Within HSE06, CsNiTiOF5 [Imma] is found to have a theoretical band gap of 4.55 eV.

BaAuCrTe3 [P21/m] was studied in HSE06, where its theoretical band gap equals 0.38 eV.

HfZr2Au4Sn4 [I-42m] was studied in r2SCAN, where its theoretical band gap equals 0.45 eV.

Ti2Co2Ag [P4/mbm] was studied in r2SCAN, where its theoretical band gap equals 0.00 eV.

Sr2Cu4SnSb3 [P-4m2] was studied in r2SCAN, where its theoretical band gap equals 0.00 eV.

BaRh(PO4)2 [C2/m] was studied in HSE06, where its theoretical band gap equals 1.04 eV.

Pd2Hg5 [P4/mbm] was studied in r2SCAN, where its theoretical band gap equals 0.00 eV.

Within r2SCAN, Ba2Sn6Bi [P-3m1] is found to have a theoretical band gap of 0.00 eV.

Within r2SCAN, Pd2HfSn [Pmmn] is found to have a theoretical band gap of 0.00 eV.

Sb2TeI [R-3m] was studied in HSE06, where its theoretical band gap equals 0.50 eV.

Within r2SCAN, Ag2BiO3 [Pnna] is found to have a theoretical band gap of 0.00 eV. Measurements on Ag2BiO3 (Pnn2) find an optical gap of 1.25 eV (roughly, at an unstated temperature, by spectroscopic ellipsometry, on a polycrystal).

CaFe2F10 [Pc] was studied in HSE06, where its theoretical band gap equals 2.91 eV.